LDA gives hexagonal W-Au compound WAu5 in P-62m ((0001) in-plane biaxial strain of +2.4%) a density of states within about 0.2 eV of the Fermi level of 0.539 states/eV per atom, an energy relative to the unstrained cell of 17.88 meV/atom and a mean in-plane stress, positive in tension of 6.949 GPa. GGA-PBEsol predicts that tetragonal Sr2CuNi3P4 (strontium copper nickel phosphide) in P-4m2 has a formation energy of -0.78 eV/atom. PET-MAD-S 1.6 (machine-learned potential) gives tetragonal ordered CaAl0.5Ga0.5N in I-4m2 a shear modulus (Hill average) of 51.76 GPa, a Young's modulus (Hill average) of 128.1 GPa, a highest zone-centre vibration of the computed cell of 807.4 cm⁻¹, an energy relative to the P4mm order of 8.436 meV/atom, a Poisson's ratio (Hill average) of 0.237 and a longitudinal speed of sound in a polycrystal of 6.498 km/s. HSE predicts that GdCoPbSi2 in Aem2 has a density of states within about 0.4 eV of the Fermi level of 0.293 states/eV per atom, a spin polarisation near the Fermi level of 1.81 % and a largest spin moment on one atom of 7.094 μB. GGA-PBEsol predicts that tetragonal Rh-Ni-Sn compound RhNi2Sn in P4/mmm has a formation energy of -0.24 eV/atom. SevenNet-0 (machine-learned potential) predicts that SrCd2As2 in P-3m1 has a volume of 26.7 Å³/atom. optB88-vdW predicts that cubic ordered Ba0.5Ca0.5Ta0.5Nb0.5O3 in F-43m (+1% axial strain in the [001] direction) has a volume of 13.7 Å³/atom. DSH gives delafossite silver aluminum oxide in R-3m (+1.5% axial strain in the [11-20] direction) a calculated band gap of 3.32 eV. As measured, unstrained AgAlO2 (R-3m) has an optical gap of 3.6 eV (powder, diffuse reflectance). r²SCAN gives rhombohedral V2Nb2Ge3 (vanadium niobium germanide) in R-3m (remark: doubtful: the run may have ended in a false, metastable or unconverged electronic or spin state) a density of 7.251 g/cm³, a mean distance to the nearest neighbour of 2.578 Å, a lattice constant a of 4.204 Å, a lattice constant c of 22.70 Å and a mean distance from the V site to its 6 nearest neighbours of 2.617 Å. PET-OMat-S (machine-learned potential) gives Fe2Sn in P-3m1 a shear modulus (Hill average) of 31.65 GPa, a Young's modulus (Hill average) of 85.06 GPa, an elastic constant C11 of 152.2 GPa, an elastic constant C12 of 57.46 GPa, an elastic constant C13 of 52.77 GPa and an elastic constant C33 of 189.1 GPa. HSE predicts that CdSnZn2O4 in Pmm2 (remark: doubtful: it includes the strain energy of another functional's geometry) has a formation energy of -1.03 eV/atom. WC gives tetragonal Ca2TeSe2 in I4/mmm (remark: doubtful: the gap is so narrow that the bands may be crossed or inverted) a calculated smallest direct gap of 0.901 eV. LAK predicts that tetragonal Pd-Ni-Sn compound PdNiSn2 in P4mm ((001) in-plane biaxial strain of +3%) has a density of states within about 0.2 eV of the Fermi level of 0.386 states/eV per atom and a mean Fermi velocity of 5.945 10⁵ m/s. HSE03 predicts that orthorhombic ordered Mg0.25Zn0.5Hg0.25Se in Ama2 has a calculated band gap of 1.61 eV. r²SCAN gives tetragonal Sr2Ti2Sb2OF2 in I4/mmm a volume of 19.7 Å³/atom. BLYP predicts that La4Pd5In in P4/mmm has a density of states within about 0.2 eV of the Fermi level of 0.798 states/eV per atom. GGA-PBEsol predicts that Mg4Sc6HfZr in I4/mmm (+1% biaxial strain in the (001) plane) has a volume of 22.9 Å³/atom. GGA-PBEsol predicts that 21R-silicon carbide (-3% axial strain in the [1-100] direction) has a lattice constant a of 3.018 Å, a lattice constant c of 53.01 Å, a density of 3.283 g/cm³, a mean distance to the nearest neighbour of 1.859 Å, a shortest distance from Si to its first shell of neighbours of 1.858 Å and a longest distance from Si to its first shell of neighbours of 1.891 Å. Experiment gives unstrained SiC (21R, R3m) a = 3.073, c = 52.78 Å. Experiment gives unstrained SiC (α, P63mc) a density of 3.15 g/cm³ (single crystal, whisker). r²SCAN predicts that hexagonal W4AuGeC2 in P-6m2 (remark: without LO-TO splitting) has a highest zone-center phonon of 637 cm-1. HSE gives trigonal Ti6O (titanium oxide) in P-31m ((11-20) in-plane biaxial strain of -3.6%) a calculated band gap of 0.00 eV. HSE predicts that hexagonal molybdenum mononitride in P63/mmc (+1.6% axial strain in the [1-100] direction) has a density of states within about 0.2 eV of the Fermi level of 0.283 states/eV per atom, an energy relative to the unstrained cell of 4.587 meV/atom and a uniaxial stress, positive in tension of 9.274 GPa. G0W0+BSE predicts that cubic perovskite PZO (remark: doubtful: the result may have an error that comes from the set-up or the analysis) has a reflectance at 589 nm of 24.44 % and a refractive index at 589 nm of 2.955. Experimentally, PbZrO3 (Pbam) has a refractive index of 2.18 (at 589 nm, middle principal value). GGA-PBEsol gives tetragonal CdGe4Se5 in I4/mmm a formation energy of -0.29 eV/atom. r2SCAN+SOC gives WAl5 in R32 a volume of 15.1 Å³/atom.